First-principles data

According to PET-MAD-S 1.6 (machine-learned potential), WMo₂N₃ (P-3m1) (biaxially strained by -0.8% in the (0001) plane) has an energy relative to the unstrained cell of 2.101 meV/atom and a mean in-plane stress, positive in tension of -4.337 GPa.
At the DFT-LDA level, TiN (Fm-3m) (cell parameters taken from ZrN) shows a density of states within about 0.2 eV of the Fermi level of 0.556 states/eV per atom and a mean Fermi velocity of 5.682 10⁵ m/s.
According to GGA-PBE, ZnHgSeTe (P3m1) has a formation energy of -0.37 eV/atom.
At the GGA-PBE level, TaGe (P6₃/mmc) shows a lowest optical phonon at the zone centre (negative if imaginary) of 95.72 cm⁻¹.
According to MACE-MPA-0 (machine-learned potential), HgSb₃ (Pm-3m) (cell parameters taken from HgBi₃) has a lowest optical phonon at the zone centre (negative if imaginary) of -106.0 cm⁻¹.
At the GGA-PBE level, Ni₂AuIn₃ (Cmmm) ([010] axis strained uniaxially by -1%) shows a volume of 19.3 Å³/atom.
At the GGA-PBEsol level, W2Mo (Fmmm) (-0.75% uniaxial strain along [010]) shows a density of states within about 0.2 eV of the Fermi level of 0.492 states/eV per atom, a mean Fermi velocity of 7.881 10⁵ m/s, an energy relative to the unstrained cell of 1.146 meV/atom and a uniaxial stress, positive in tension of -2.893 GPa.
At the WC level, Rh₃Cu (Pmmm) (cell parameters taken from Pt₃Cu) shows a density of states within about 0.2 eV of the Fermi level of 1.551 states/eV per atom and a mean Fermi velocity of 2.459 10⁵ m/s.
According to r2SCAN0, Zn₆S₅Se (P3m1) has a computed smallest direct gap of 3.627 eV.
According to GGA-PBE, MnNiO₂ (P3m1) (remark: doubtful) has a formation energy of -0.89 eV/atom.
At the GGA-PBEsol level, cubic SrTiO₃ (Pm-3m) (+2.4% (110) biaxial strain, out-of-plane dimension fixed) (remark: without LO-TO splitting) shows a highest zone-center phonon frequency of 501 cm-1. When unstrained SrTiO3 (cubic perovskite, Pm-3m) is measured, the highest zone-centre phonon is 546.1 cm⁻¹ (single crystal, 300 K, FTIR reflectivity).
According to GGA-PBE, GeBi2Te4 (I-4m2) has a lattice constant a of 6.243 Å, a lattice constant c of 12.29 Å, a density of 6.939 g/cm³ and a mean distance to the nearest neighbour of 3.063 Å. Experimentally, GeBi2Te4 (trigonal, R-3m) has a density of 7.512 g/cm³ (X-ray density).
According to GGA-PBEsol, CoPt₂RuSi₄ (Pm) (P = 3 GPa) has a volume of 13.4 Å³/atom.
At the PET-MAD-S 1.6 (machine-learned potential) level, BeZnSeTe (P3m1) shows a volume of 22.9 Å³/atom.
At the AM05 level, Cs₂RbBiF₆ (Fm-3m) shows a mean electron effective mass of 1.20 m_e.
According to DFT-LDA, HfReS2Se2 (P3m1) (on the lattice of MoReS2Se2) has a density of states within about 0.2 eV of the Fermi level of 0.834 states/eV per atom.